orthorhombic NaZnHI2 in Pmmm by SevenNet-0 (machine-learned potential) => volume 24.7 Å³/atom
MgCNi3 in Pm-3m by revTPSS => volume 10.8 Å³/atom
trigonal PbCdS2 in P3m1 by rSCAN => volume 29.9 Å³/atom
monoclinic B6P5N in Cm by PET-OMAD-S+D3(BJ) (machine-learned potential) => volume 10.3 Å³/atom
monoclinic SnPtCo2O4 in C2/m, ε_biax = +1.6% in the (001) plane by PET-OMAD-S (machine-learned potential) => volume 11.0 Å³/atom
stannite Ag2ZnSnS4, ε_biax = -0.75% in the (110) plane by optB88-vdW => volume 23.7 Å³/atom
CaZn5 in P6/mmm by DFT-PBE => volume 17.6 Å³/atom
CoRu2 in Fm-3m by SevenNet-0 (machine-learned potential) => volume 13.9 Å³/atom
c-In2O3 by MACE-MPA-0 (machine-learned potential) => volume 13.7 Å³/atom [observed: volume = 12.94 Å³/atom (diffraction)]
NiO in Fm-3m, -0.8% biaxial strain in the (110) plane by DFT-PBE (remark: not the ground state) => volume 9.3 Å³/atom [observed: unstrained NiO (Fm-3m): volume = 9.12 Å³/atom (diffraction)]
trigonal HfSiC2 in P3m1 by DFT-PBE => volume 13.3 Å³/atom
monoclinic Ti2WPtSi4 in Pm by PET-OMat-S (machine-learned potential) => volume 15.0 Å³/atom
monoclinic HfZr2TiO8 in Cm by SevenNet-0 (machine-learned potential) => volume 14.0 Å³/atom
CdI2-type RhTe2 by r²SCAN+rVV10 => volume 24.1 Å³/atom [observed: RhTe2 (Pa-3): volume = 22.27 Å³/atom (diffraction)]
hexagonal NbReTe4 in P-6m2 by rev-vdW-DF2 => volume 25.9 Å³/atom
orthorhombic CdVO3 in Cmcm by DFT-PBEsol => volume 16.1 Å³/atom [observed: CdVO3 (Pnma): volume = 13.39 Å³/atom (diffraction)]
monoclinic Ni3Sn3Sb in Cm by vdW-DF2 => volume 21.3 Å³/atom
orthorhombic CoNi2Si6 in Immm by optB86b-vdW => volume 13.0 Å³/atom
trigonal InGaSe2 in P-3m1 by optB88-vdW => volume 28.4 Å³/atom
zinc-blende GeC by DFT (LDA) => volume 11.4 Å³/atom
RuAl in P-6m2 by DFT-PBE => volume 14.1 Å³/atom [observed: RuAl (Pm-3m): volume = 13.39 Å³/atom (diffraction)]
tetragonal Mo2Al3 in I4/mmm by DFT-PBE => volume 15.5 Å³/atom
tetragonal Bi2O3 in P-421c by DFT-PBEsol => volume 16.8 Å³/atom [observed: volume = 16.88 Å³/atom (diffraction)]
hexagonal CsYO2 in P63/mmc, at p = 4.5 GPa by DFT-PBEsol => volume 17.1 Å³/atom
Al3B5C in Amm2, +1.5% biaxial strain in the (001) plane by PET-OMAD-S (machine-learned potential) => volume 8.7 Å³/atom
MnP-type FeP in Pnma, +1% biaxial strain in the (001) plane by PET-OMat-S (machine-learned potential) (remark: not the ground state) => volume 11.5 Å³/atom [observed: unstrained FeP (Pnma): volume = 11.80 Å³/atom (diffraction)]
anatase-type SnO2, uniaxially strained by -1% along [110] by DFT-PBE => volume 14.6 Å³/atom [observed: unstrained SnO2 (P42/mnm): volume = 11.92 Å³/atom (diffraction)]
orthorhombic NiCu2 in Immm by DFT (LDA) => volume 10.6 Å³/atom
wurtzite CdS, at p = 4 GPa by DFT-PBEsol => volume 23.5 Å³/atom [observed: CdS (P63mc) at ambient pressure: volume = 25.12 Å³/atom (diffraction)]
cubic perovskite SrHfO3 by DFT-r2SCAN => volume 13.8 Å³/atom
Nb4CN3 in P-3m1, -0.8% biaxial strain in the (11-20) plane by PET-MAD-S 1.6 (machine-learned potential) => volume 10.7 Å³/atom
monoclinic RhNi2Cu2Al5 in Cm by DFT-PBEsol => volume 13.5 Å³/atom